α-cristobalite SiO2(101) with 4.9 F per nm², etch step (*O)SiF3 + F2(g) → *OF + SiF4(g) (F2 breaking the last Si-O back bond; once the site has reacted with 2 HF), 1.63 nm² cell / rev-vdW-DF2//r2SCAN+rVV10 (remark: not checked against measurements) / initial-state adsorption energy E_ads (negative values indicate binding) -0.09 eV / ΔE (separated reactants → separated products) -1.08 eV
the gas-phase ion-pair formation e⁻ + TiI3 → TiI2⁺ + I⁻ + e⁻ / CCSD(T)//ωB97X-D3(BJ) (remark: not checked against measurements; some of this molecule's thresholds have a large triples correction) / Eth (thermochemical, 0 K) 7.78 eV
near-interface N vacancy in SiO2/Si3N4, 3.6 Å into the amorphous Si3N4 from interface 2, at a site bonded to 3 Si / HSE06 hybrid DFT (remark: one site in one model) / net spin polarization N↑ − N↓ in charge state +1 0.00 μ_B / minimum Si–Si distance across the vacancy (q = +1) 3.25 Å
amorphous In-Ga mixed oxide with a molar In-to-Ga ratio of 1:5, O atom (bonded to 2 In and 2 Ga; 2.55 Å from the defect) at an O vacancy holding one H (charge -1; as H on metal; the missing O was bonded to 1 In and 3 Ga; nearest metals Ga at 1.5 Å, Ga at 2.1 Å, Ga at 2.1 Å, In at 2.3 Å and In at 3.5 Å) / r2SCAN meta-GGA (remark: such values missed their lab check; a learned potential made the glass; metals trap two of the electrons, and in HSE06 such forms are almost never as stable as charge +1) / ¹⁷O quadrupolar coupling constant C_Q -2.46 MHz / electric-field-gradient (EFG) asymmetry η 0.23
SiH3/Ir(111), clean surface, coverage 0.98 per nm², reacted: split into SiH (on Ir) and 2 × H (on Ir), 2 Si-H bonds opened / rev-vdW-DF2 (remark: the same calculation in r2SCAN+rVV10 missed its lab check; other products may be lower) / reactive adsorption energy from the gas (negative if exothermic) -4.49 eV
Si0.5Ge0.5(100)-2×1 with one H per dimer atom, post-adsorption of 2.4 HCl/nm², 1.23 nm² cell / r2SCAN+rVV10 (remark: a rebuilt layer, which a real surface needn't reach; one random arrangement of the alloy) / mean Bader charge before modification of surface Si bonded to 1 H of the added atoms 0.85 e / Q_Bader (mean, after modification) of surface Si bonded to 1 added H 1.50 e / mean interatomic distance prior to modification along the retained back-bonds to Ge and Si neighbours, for surface Si later bound to 1 newly introduced H 2.378 Å / post-modification mean length of intact back-bonds to Ge and Si at surface Si sites with 1 added H 2.370 Å
germanium, hydrogen–boron defect pair (H_i–B_Ge), at the measured lattice, charge 0, C3v symmetry, atom: the defect's B, with 1 H and 3 Ge as neighbours / r2SCAN meta-GGA / on-site IFC along the stiffest principal axis (rest of the lattice fixed) 14.1 eV/Å² / second-largest eigenvalue of the single-atom Hessian (all other atoms frozen) 12.3 eV/Å² / minimum principal value of the onsite force-constant tensor Φii (all other atoms clamped) 12.3 eV/Å²
hydrogen-free a-SiOC containing 9 at.% carbon (Si42C10O64 cell), one triplet O2 molecule, at one cell's bottleneck, in a ring of 10 Si, 1 C and 9 O atoms, centred 2.35 Å from the nearest atom of the undisturbed glass, closest contact O to O 2.49 Å, at the transition state / r2SCAN+rVV10 (remark: the glass is a bond-switching model; the search can miss sites where the gas takes an electron or reacts) / ω_harm of the guest (highest mode, fixed host) 1620 cm⁻¹ / 2nd highest harmonic frequency of the guest (host atoms fixed) 280 cm⁻¹ / 3rd highest guest harmonic frequency in the frozen-host approximation 220 cm⁻¹ / 4th highest harmonic vibrational wavenumber of the guest in the rigid glass 130 cm⁻¹ / 5th highest harmonic vibrational wavenumber of the guest in the rigid glass 100 cm⁻¹
the reaction HCHO* → CH2* + O* on Ni-terminated δ-Ni2Si(100) (axes b < a < c) / harmonic transition-state theory on RPBE//rev-vdW-DF2 / log10(kf/s⁻¹) at 200 °C 5.9 / log10(kf/s⁻¹) at 300 °C 7.2 / log10(kf/s⁻¹) at 400 °C 8.1 / log₁₀(k_−1/s⁻¹), reverse step, per site with θ = 1 for each reacting adsorbate, T = 300 °C 2.8 / log10 of the reaction probability per gas-surface collision at 300 °C -6.4
H2 on the Si-terminated (111) surface of C54-phase TiSi2 / r2SCAN+rVV10//rev-vdW-DF2 (remark: the same calculation in rev-vdW-DF2 missed its lab check) / energy of adsorption (negative = exothermic) -0.05 eV
amorphous 1:1:4 indium-gallium-zinc oxide, Zn atom (neighbours O at 1.89, 1.95 and 1.99 Å; nearest metal Zn at 2.89 Å; 1.95 Å from the defect) at an O vacancy (charge +1; the missing O was bonded to 1 In and 3 Zn; nearest metals Zn at 1.7 Å, Zn at 1.9 Å, In at 2.1 Å, Zn at 2.5 Å and Ga at 3.6 Å) / LAK on r2SCAN geometries (remark: not checked against measurements; a learned potential made the glass; it may ionize in a larger cell; the isotropic part lacks core polarization; this form is never the stable one in HSE06) / a_iso(⁶⁷Zn) 78.0 MHz / smallest-magnitude principal value of the ⁶⁷Zn hyperfine tensor 71.0 MHz / principal ⁶⁷Zn hyperfine coupling constant of intermediate magnitude 74.0 MHz / largest-magnitude principal component of the zinc-67 hyperfine interaction 90.0 MHz
L21 ScPd2Ga / r2SCAN meta-GGA (remark: the lattice has imaginary phonons at 295 K in one or more functionals) / unit-cell parameter a 6.336 Å; vs lab value: a = 6.346 Å (quoted from Dwight and Kimball)
isolated neutral Be–Lu diatomic system, lowest electronic state found, spin-unrestricted / scalar-relativistic r2SCAN / number of spin-up minus spin-down electrons with the atoms 1 Å apart 1 / number of spin-up minus spin-down electrons with the atoms 1.1 Å apart 1 / number of spin-up minus spin-down electrons with the atoms 1.2 Å apart 1 / number of spin-up minus spin-down electrons with the atoms 1.3 Å apart 1 / number of spin-up minus spin-down electrons with the atoms 1.4 Å apart 1 / number of spin-up minus spin-down electrons with the atoms 1.5 Å apart 1
loss of Cl⁻ from gaseous HfCl3⁻ to give HfCl2 / ωB97M-V//ωB97X-D3(BJ) (remark: not checked against measurements) / E_diss at 0 K 2.80 eV
substitutional N at the O site in amorphous InGaZnO4, mean over sites / HISS (remark: a learned potential made the glass; not checked against measurements, and a related check on crystals missed; a single hole may be bound too weakly) / (+1/0) defect level below the bottom of the conduction band 1.55 eV / (0/-1) defect level below the bottom of the conduction band 1.11 eV / (+1/0) defect level above the top of the valence band 1.84 eV / (0/-1) defect level above the top of the valence band 2.29 eV
aqueous [Ge(C2H4NO2)(OH)3(H2O)], distorted octahedral, singlet, ligand bound by 1 amine N and 1 carboxyl O; ligand, in any protonation state: glycinate / B3LYP-D4/C-PCM with no outer waters / length of the bond between Ge and the carboxyl O of the ligand 1.954 Å / d(Ge–N_amine) 2.058 Å / shortest Ge–OH bond length 1.824 Å / longest Ge–OH bond length 1.835 Å / bond length R(Ge–OH₂) 2.280 Å
α-Al2O3 (R-3c), vacancy of O next to interstitial H, charge 0, spin 1/2, about C1 symmetry, nucleus: Al with 5 O at 1.85 to 2.07 Å, 2.72 Å from the atom with the most spin / PBEsol on HSE06 geometries (remark: this charge is never the stable one; the isotropic part lacks core polarization) / ²⁷Al isotropic hyperfine coupling constant 343 MHz / axial hyperfine coupling constant b of ²⁷Al with A∥ = a + 2b 15.7 MHz
otherwise Cl-terminated Si(001)-(2×1), reaction SiF4(g) → SiF3* + F* (dissociative adsorption) at the two atoms of one dimer (bare Si and bare Si), 2.36 nm² cell / rev-vdW-DF2//r2SCAN+rVV10 (remark: r2SCAN+rVV10 missed its lab check on barriers) / activation energy Ea measured from the adsorbed state 0.43 eV / TS energy relative to isolated reactants 0.13 eV / activation energy of the backward reaction 1.77 eV / overall activation energy (maximum energy increase from any state to any later state) 0.43 eV
bare TiN(100), reaction [C4H9S]* + MoO2Br2 → Br* + [C4H9S]MoO2Br* at a full inhibitor layer of butanethiol (bound by BuSH → C4H9S* + ½ H2; 5.6 per nm²), less one molecule per cell,, 1.78 nm² cell, gas at 10 Pa / transition-state theory on optB88-vdW//r2SCAN+rVV10 (remark: not checked against measurements; a higher saddle may lie on the way; from a constrained structure, not a true saddle; in the adsorbed product the ligand only bridges to the surface; its electronic state is in doubt; other bonds change too; the product can fall back, so it assumes a further step that takes 1 s; the reference layer relaxed to a lower form; the top may be a constrained point on the way into the layer; with estimated vibrations) / lg(r_net / s⁻¹) per site, competing pathways excluded, T = 250 °C -3.0 / lg(r_net / s⁻¹) per site, competing pathways excluded, T = 400 °C -2.7 / lg(r_net / s⁻¹) per site, competing pathways excluded, T = 550 °C -4.1
surface reaction N2H4(ads) → NH2NH(ads) + H(ads) on the Mo/N-terminated (001) plane of β-Mo2N / RPBE//rev-vdW-DF2 (remark: not checked against measurements) / ΔrE for separately adsorbed species -0.48 eV
titanium carbide (#225), manganese diffusing by the vacancy mechanism, on C's site, paired with a vacancy of C / PBEsol on r2SCAN geometries (remark: not checked against measurements; a lower path may be missing; activation energies built on it missed their lab check) / migration energy for three-dimensional diffusion 1.32 eV / highest saddle-point energy for solute jumps, relative to the most stable solute–vacancy pair 0.49 eV
MoO2Cl2 adsorbate on a bare m-ZrO2(-111) slab, coverage 0.75 per nm², intact / r2SCAN+rVV10 (remark: at best metastable, as a reacted form is lower in r2SCAN+rVV10) / deformation energy of the surface 2.78 eV / adsorbate deformation energy 3.03 eV / adsorbate-surface interaction energy relative to the deformed fragments -8.77 eV / nonlocal dispersion contribution to the adsorption energy -0.57 eV / ZPE change on adsorption 0.05 eV / highest harmonic wavenumber of the adsorbate 1024 cm⁻¹
amorphous 1:1:2 indium-gallium-zinc oxide, O atom (bonded to 2 Ga and 1 Zn; 2.22 Å from the defect) at an O vacancy (charge +2; the missing O was bonded to 2 Ga and 1 Zn; nearest metals Ga at 2.1 Å, Zn at 2.4 Å, Zn at 3.1 Å, Ga at 3.2 Å and Zn at 3.5 Å) / HSE06 on r2SCAN geometries (remark: such values missed their lab check; a learned potential made the glass) / ¹⁷O quadrupolar coupling constant C_Q 5.37 MHz
gas-phase dissociative ionization e⁻ + Si(nBu)F2 → SiF2 + nBu⁺ (rearranged) + 2 e⁻ / r2SCAN-D4//ωB97X-D3(BJ) (remark: not checked against measurements) / Eth (thermochemical, 0 K) 8.87 eV